First-principles data

formula	space group	case	experiment	functional	remark	resistivity at 300 K [μΩ cm]
BaAl2PtSi	I4mm, no. 107	-	-	DFT (PBEsol)	-	24.8
CaZrSb	P4/nmm	-	-	r2SCAN meta-GGA	-	26.2
NbSiAs	P4/nmm	-3% biaxial strain in the (110) plane	unstrained NbSiAs (P4/nmm): resistivity = 410 μΩ cm (300 K)	r2SCAN meta-GGA	-	32.0
ordered ZrCuAgIn0.5Al0.5	P-4m2, no. 115	-	-	DFT (PBEsol)	-	23.8
HfTaMo4	Cmmm, no. 65	-	-	r2SCAN meta-GGA	-	6.1
beta-tin	I41/amd, no. 141	uniaxially strained by -3.6% along [100]	unstrained Sn (I41/amd): resistivity = 10.9 μΩ cm (293 K)	r2SCAN meta-GGA	-	11.4
Ti3TaIn2C2	P3m1	-	-	r2SCAN meta-GGA	-	23.5
Au2AgZn4	R-3m, no. 166	-	-	r2SCAN meta-GGA	-	9.6
TaAg	P4/mmm, no. 123	-	-	r2SCAN meta-GGA	-	15.7
Sc2ZnSi2	P4/mbm, no. 127	-	-	r2SCAN meta-GGA	-	23.8
Ti3MoN4	P-6m2	-	-	DFT (PBEsol)	-	41.4
CaLuS2	P4/mmm, no. 123	-	-	r2SCAN meta-GGA	-	19.6
BaAuIn5	P4/mmm, no. 123	-	-	DFT (PBEsol)	-	30.5
MgScCu4	F-43m, no. 216	cell parameters taken from MgYCu4	-	r2SCAN meta-GGA	-	15.5
ordered In0.5Al1.5NAs	P3m1, no. 156	(11-20)-plane biaxial strain: -0.5%	-	DFT (PBEsol)	doubtful	60.6
ScCuGe	P-62m	-	-	r2SCAN meta-GGA	doubtful	39.1
ZrAgPdAl	F-43m, no. 216	-	-	r2SCAN meta-GGA	-	49.7
TiIr2In	I4/mmm, no. 139	cell parameters taken from HfIr2In	-	DFT (PBEsol)	-	16.6
ordered W0.5Mo1.5Nb	Amm2, no. 38	-	-	DFT (PBEsol)	-	4.4
orthorhombic OsB2	Pmmn	+1% biaxial strain in the (001) plane	unstrained OsB2 (orthorhombic, Pmmn): resistivity = 36 μΩ cm (ceramic, 300 K, four-probe ac resistivity)	r2SCAN meta-GGA	-	29.5
TiNbWAl9	Fmm2	-	-	DFT (PBEsol)	doubtful	39.0
VTaP2	Imm2, no. 44	cell parameters taken from VMoP2	-	DFT (PBEsol)	doubtful	21.3
HfGeS	P4/nmm, no. 129	-	-	r2SCAN meta-GGA	-	19.7
Ta2Zr2VN5	P-6m2, no. 187	-	-	r2SCAN meta-GGA	-	47.8
NbW2MoC4	Cmm2, no. 35	-	-	DFT (PBEsol)	-	16.3
Mg3TaIr4	P4/mmm, no. 123	-	-	r2SCAN meta-GGA	-	4.4
Nb2CN	P63/mmc, no. 194	-	-	r2SCAN meta-GGA	-	29.6
AuIn	P-1, no. 2	-	-	DFT (PBEsol)	-	8.2
4H-gold	P63/mmc, no. 194	initially P63/mmc	Au (Fm-3m): resistivity = 2.35 μΩ cm (bulk)	r2SCAN meta-GGA	-	3.2
L10 AgPd	P4/mmm, no. 123	SL with (m, n) = (1, 1)	-	r2SCAN meta-GGA	-	2.1
HfTaWMo	Cmm2	on the lattice of TiTaWMo	-	r2SCAN meta-GGA	-	13.6
Ta2V2CN3	P3m1, no. 156	-	-	DFT (PBEsol)	-	25.9